DFT results

PET-OMat-S (machine-learned potential) run on CdBe3Te4 [Pmm2] finished: incompressibility = 49 GPa
PBEsol+D3 run on NaLiTeO4 [I-4] (remark: doubtful: it relaxed to a cell whose proportions differ from the given one's by over 8%) finished: volume = 15.8 Å³/atom
rVV10 run on Sn3S3Se2Te [P3m1] finished: volumetric mass density = 5.183 g/cm^3, average nearest-neighbour interatomic distance = 2.733 Å, a = 3.868 Å, unit-cell parameter c = 18.24 Å, d_avg (Sn site to first-shell neighbours) = 2.706 Å
DFT (PBEsol) run on Sr3Sc2Cu2O5S2 [I4/mmm] finished: volume = 14.9 Å³/atom [lab value: volume 15.42 Å³/atom (diffraction)]
DFT (PBEsol) run on KSrBiI6 [P312], in the unit cell of KCaBiI6 (remark: without LO-TO splitting) finished: highest-frequency Γ mode without LO–TO splitting = 145 cm-1
SevenNet-0 (machine-learned potential) run on Be2PbZnTe4 [P3m1] finished: volume = 29.0 Å³/atom
HSE06 hybrid DFT run on ZrCdCu [P-6m2] finished: N(E) within ~0.2 eV of EF = 0.475 states/eV per atom, ⟨vF⟩ = 4.707 10⁵ m/s
DFT (PBEsol) run on TaCuSe2 [P63mc] finished: formation energy from the elements = -0.53 eV/atom
PET-OMAD-S (machine-learned potential) run on Sr3Al [P4/mmm] finished: lowest zone-center optical phonon frequency (negative if imaginary) = 56.52 cm-1
MS1 run on perovskite LiNiH3 finished: volume = 6.7 Å³/atom
HSE06 hybrid DFT run on Ba4N2HCl [R-3m] finished: calculated electronic band gap = 1.99 eV
r2SCAN meta-GGA run on ZrTiMoPd [F-43m], in the unit cell of ZrTiMoCu finished: average nearest-neighbour interatomic distance = 2.773 Å, ⟨d⟩ from the Pd site to its 8 NNs = 2.773 Å
LDA (VWN) run on Ag5Ge [C2/m] finished: calculated electronic band gap = 0.00 eV
HSE06 hybrid DFT run on Pd4Au4Ge [I4/mmm] finished: calculated electronic band gap = 0.00 eV
WC run on CaLa2Hg3 [P4/mmm] finished: N(E) within ~0.2 eV of EF = 0.910 states/eV per atom
DFT (PBEsol) run on Cs2CaCd2Te4 [C2/m] finished: incompressibility = 20 GPa